DFT results

cubic SrPt4Ag (#216) | HISS | highest Γ-point phonon frequency of the simulation cell 225.9 cm-1 | VRH Poisson's ratio 0.322 | longitudinal sound speed in the polycrystalline material 4.012 km s⁻¹ | polycrystalline shear wave velocity 2.058 km s⁻¹ | θD^el 260.1 K
Ca2Rh3Ni (R-3m), +2% uniaxial strain along [1-100] | r²SCAN | V/N 17.0 Å³/atom
inverse Heusler Fe2CoSi (#216), +1.5% biaxial strain parallel to (001), zero out-of-plane strain | HSE06 | computed band gap 0.00 eV
α-MgCl2 (R-3m) | optPBE-vdW | lowest zone-center optical phonon frequency (negative if imaginary) 153.7 cm-1
BaRhSi2 (R-3m) | LDA | enthalpy of formation -0.70 eV/atom
RbK2ScBr6 (R3) | HSE06 | computed band gap 4.94 eV
orthorhombic NbMo2Si6 (#21), +2% biaxial strain parallel to (001), zero out-of-plane strain | HSE06 | DOS near EF (about ±0.2 eV) 0.229 states/eV per atom | strain energy 16.07 meV per atom | mean in-plane normal stress in the tension-positive convention 9.018 GPa
tetragonal NbIrCo2 (#123), (110) biaxial strain, ε = +1.6% | PBEsol (remark: without LO-TO splitting) | highest optical phonon frequency at Γ 230 cm-1
hexagonal LaPt4Ag (#187) | PBEsol | enthalpy of formation -0.61 eV/atom
orthorhombic Rb2PdAs2 (#63) | DSH (remark: doubtful: the k-points may have missed a band edge, or a crossing of bands) | computed band gap 1.97 eV
monoclinic Hf2ZrS2Se4 (#12) | HSE06+D3(BJ) | compression modulus 43 GPa
trigonal Si6GeC5 (#157), sheared by +4.5% between the [1-100] and [0001] axes | LDA | strain energy 8.971 meV per atom | tangential stress 5.574 GPa
tetragonal Cu4As (#87), [110] axis strained uniaxially by -2.4% | SOGGA11 | DOS near EF (about ±0.2 eV) 0.325 states/eV per atom | strain energy 2.139 meV per atom | uniaxial tensile stress (negative in compression) -1.752 GPa
monoclinic SrBiBS4 (#12) | HSE06 | computed band gap 2.54 eV
orthorhombic BaSrZnP2 (#36) | PET-OMat-S (machine-learned potential) | polycrystalline shear modulus in the Voigt-Reuss-Hill approximation 19.69 GPa | isotropic Young's modulus in the Voigt–Reuss–Hill (VRH) scheme 49.72 GPa | VRH Poisson's ratio 0.262 | longitudinal sound speed in the polycrystalline material 3.788 km s⁻¹ | polycrystalline shear wave velocity 2.150 km s⁻¹ | θD^el 235.9 K
B4P3Sb (Amm2), -0.75% uniaxial strain along [001] | r²SCAN | lowest zone-center optical phonon frequency (negative if imaginary) 139.5 cm-1 | mean κ_lat (T = 300 K) 163.0 W/(m·K) | Tr(κL)/3 at 300 K with zero isotopic mass variance 185.0 W/(m·K)
monoclinic RbCs2K2F5 (#12) | r2SCAN0 | energy relative to the composition-weighted average of RbK4F5 and RbCs4F5 in their C2/m forms 17.48 meV per atom
rhombohedral Mg4TeO7 (#146) | HSE06 | average electron effective mass 1.65 m0
orthorhombic AlInGa4PAs5 (#25) | PBEsol | estimated Vickers hardness (empirical correlation) 6.097 GPa | longitudinal sound speed in the polycrystalline material 4.992 km s⁻¹ | polycrystalline shear wave velocity 2.857 km s⁻¹ | θD^el 331.7 K
monoclinic Ta2Nb7 (#12), (100) biaxial strain, ε = +2% | r²SCAN | cell length a 13.25 Å | unit-cell parameter b 4.762 Å | lattice parameter c 5.598 Å | ρ 10.28 g/cm3 | average nearest-neighbour interatomic distance 2.756 Å | minimum first-shell coordination distance d_min of Nb 2.733 Å
monoclinic Rb2K2Ag2AsP (#6) | PBEsol (remark: doubtful) | average high-frequency dielectric constant 6.826 | long-wavelength index of refraction (isotropic average) 2.613
orthorhombic TiNbRh4Al2 (#25), in the TiNbCo4Al2 lattice | HSE06 | computed band gap 0.00 eV
cubic NaMoTl2F6 (#225), (111) biaxial strain, ε = +2% | EV93 | net spin moment 0.30 μB per atom
rhombohedral RbYS2 (#166) | LDA | V/N 25.4 Å³/atom [experiment: volume 26.95 Å³/atom (302 K, diffraction)]